optB88-vdW gives AuBr2Cs2IRb2 [Cmmm, No. 65] a calculated band gap of 3.39 eV. HSE06 hybrid DFT predicts that Ag2BaS4Sn [I222, No. 23] (-3.6% [010] uniaxial strain) has a calculated band gap of 1.37 eV. Experiment gives unstrained Ag2BaS4Sn (I222) a band gap of 1.77 eV (powder, UV-Vis-NIR diffuse reflectance). r2SCAN+rVV10 predicts that GeO8Zr3 [I-42m, No. 121] has a calculated band gap of 4.59 eV. WC predicts that GaNi6Ta [P-6m2, No. 187] has a calculated band gap of 0.00 eV. DFT-LDA predicts that AuBiS2 [R-3m, No. 166] has a calculated band gap of 0.56 eV. HSE06 hybrid DFT gives W2VMo [Fm-3m] a calculated band gap of 0.00 eV. HSE03 gives Ca2N4TiZr [P4mm, No. 99] a calculated band gap of 1.93 eV. HSE06 hybrid DFT predicts that Ag5Cu [P-3m1, No. 164] has a calculated band gap of 0.00 eV. HSE06 hybrid DFT gives Zn2OS [I-42d] a calculated band gap of 2.56 eV. When ZnO0.5S0.5 (alloy) is measured, the band gap is 2.6 eV (film). HSE06 hybrid DFT gives As2Bi2La6PSb [C2/m, No. 12] a calculated band gap of 0.00 eV. GGA-PBEsol gives Hf3In8Ta [I4/mmm, No. 139] a calculated band gap of 0.00 eV. r2SCAN+rVV10 predicts that IrPtSi2 [Pmc2_1, No. 26] has a calculated band gap of 0.00 eV. HSE06 hybrid DFT predicts that C2GaV4Zn [P-6m2, No. 187] has a calculated band gap of 0.00 eV. r2SCAN meta-GGA predicts that Al5As2P3 [I-4m2, No. 119] has a calculated band gap of 1.79 eV. HSE06 hybrid DFT predicts that Hg2SeTe [P-4m2, No. 115] has a calculated band gap of 0.00 eV. DFT-LDA predicts that AsKTe2 [R3m, No. 160] has a calculated band gap of 0.67 eV. B1WC gives Ba3O8V2 [R-3m, No. 166] (at a pressure of 4 GPa) a calculated band gap of 5.31 eV. Experiment gives Ba3O8V2 (rhombohedral, R-3m) at ambient pressure an optical gap of 4.0 eV (fundamental absorption boundary, optical absorption). HSE06 hybrid DFT gives CuPdV3 [I4mm, No. 107] a calculated band gap of 0.00 eV. r2SCAN meta-GGA predicts that Na2SrGeCl6 [R3] has a calculated band gap of 4.48 eV. vdW-DF3-opt1 gives Ca2Cl3I [Cm, No. 8] a calculated band gap of 3.93 eV. HISS gives Bi2SiO5 [Cmc21] (-0.5% biaxial strain in the (100) plane) a calculated band gap of 4.68 eV. HSE06 hybrid DFT predicts that Al4AsInSb4 [R3m, No. 160] has a calculated band gap of 1.12 eV. optB86b-vdW gives NiPt2W [P4/mmm, No. 123] a calculated band gap of 0.00 eV. r2SCAN meta-GGA predicts that AsCu3SSe3 [R3m, No. 160] has a calculated band gap of 0.00 eV. HSE06 hybrid DFT predicts that Y2Ag2Te3Se [Cm] has a calculated band gap of 1.34 eV. GGA-PBEsol gives I6MnNa2Sn [R3, No. 146] a calculated band gap of 1.07 eV. TASK gives CaCl8SrZn2 [I-4, No. 82] a calculated band gap of 6.43 eV. HSE06 hybrid DFT predicts that Zr2SiGeO8 [I-4m2] has a calculated band gap of 6.47 eV. HISS predicts that AsNb [P4/nmm, No. 129] (constrained to the HfAs lattice) has a calculated band gap of 0.00 eV. Measurements on unstrained AsNb (I41md) find a band gap of 0 eV (metallic, no gap). HSE06 hybrid DFT gives AlAs3Ga4N2 [R3m, No. 160] (+1% biaxial strain parallel to (0001), zero out-of-plane strain) a calculated band gap of 0.00 eV. HLE17 gives As2BaCa2 [P-3m1, No. 164] a calculated band gap of 2.04 eV. r2SCAN meta-GGA gives Au2NbTa [P4/mmm, No. 123] a calculated band gap of 0.00 eV.